When tetragonal CuCo3Al2 (space group P4/mmm) is calculated with PET-OMat-S (machine-learned potential), the volume is 11.5 Å³/atom. We ran HSE06 on orthorhombic La3InGe (space group Fmmm) and found that its calculated band gap is 0.00 eV. We ran r2SCAN on a neutral Va_Zn center (next to 8 Ti and 6 Zn) in tetragonal HfTi2Zn3 (space group P4/mmm) (24-atom cell, from the pure elements) and found that its formation energy is 2.07 eV. We ran HISS on SnGeO3 (space group R-3) (remark: doubtful: differences from other cells or methods may come from unequal k-meshes, smearings or other settings) and found that its hole mass (harmonic mean over directions) is 0.468 m_e. When hexagonal Ti4InC2P (space group P-6m2) is calculated with PBEsol, the elastic constant C33 is 295.8 GPa, the elastic constant C44 is 117.9 GPa, the Poisson's ratio (Hill average) is 0.221, the longitudinal speed of sound in a polycrystal is 7.404 km/s, the transverse speed of sound in a polycrystal is 4.429 km/s and the elastic Debye temperature is 613.2 K. When the (0001) surface plane of hexagonal Co4Ni3 (space group P63/m) (7.9 Å film) is calculated with HSEsol, the calculated band gap is 0.00 eV. When cubic CrMn2Ni (space group Fm-3m) is calculated with rMS-RPBEl (remark: doubtful: it includes the strain energy of another functional's geometry), the formation energy is -0.02 eV/atom. We ran optB88-vdW on an Au_Pd center (next to 2 Cr, 8 Pd and 2 Zn) in orthorhombic CrPd6Zn (space group Pmmm) (1 in 24) (remark: doubtful: it includes the strain energy of another functional's geometry) and found that its substitution energy is 0.14 eV. When a K_Sr center in trigonal SrMg5Bi4 (space group P-3m1) (1 in 4) is calculated with r2SCAN, the lattice constant a is 4.745 Å, the lattice constant c is 15.45 Å, the mean distance from the doped site to its 6 nearest neighbours is 3.475 Å and the change in volume per atom is 0.438 %. We ran MACE-MPA-0 (machine-learned potential) on the (001) surface plane of orthorhombic Pt6Ni5P (space group Immm) (5.7 Å film) and found that its surface energy is 1.95 J/m2. We ran PBEsol on Ti (space group P6/mmm) and found that its volume is 16.4 Å³/atom. Experimentally, Ti (P63/mmc) has a volume of 17.64 Å³/atom (diffraction). When C substituting for S in La3S4 (space group I-43d) (1 in 16) is calculated with HISS (remark: doubtful: the average over energy may be far from the value at the Fermi level itself, and can even change the other way), the density of states within about 0.4 eV of the Fermi level is 0.429 states/eV per atom. We ran HSE06 on a Se_O center (6-fold site) in orthorhombic Ca2Ga2O5 (space group Ima2) (1 in 20) (remark: doubtful: two programs disagree under PBEsol) and found that its lattice constant a is 14.45 Å, its lattice constant b is 6.105 Å, its mean distance from the doped site to its 2 nearest neighbours is 2.516 Å and its change in volume per atom is 10.22 %. We ran PET-OMat-S (machine-learned potential) on V2MnSn2Si4 (space group C2) and found that its shear modulus (Hill average) is 64.09 GPa, its Young's modulus (Hill average) is 163.8 GPa, its highest zone-centre vibration of the computed cell is 423.5 cm⁻¹, its Poisson's ratio (Hill average) is 0.278, its longitudinal speed of sound in a polycrystal is 5.759 km/s and its transverse speed of sound in a polycrystal is 3.193 km/s. When the (10-10) surface plane of rhombohedral Mo3Co3Al2 (space group R32) (4.0 Å film) is calculated with r2SCAN, the work function is 4.28 eV. We ran PBEsol on tetragonal Nb8Co (space group I4/mmm) and found that its density of states within about 0.4 eV of the Fermi level is 0.969 states/eV per atom.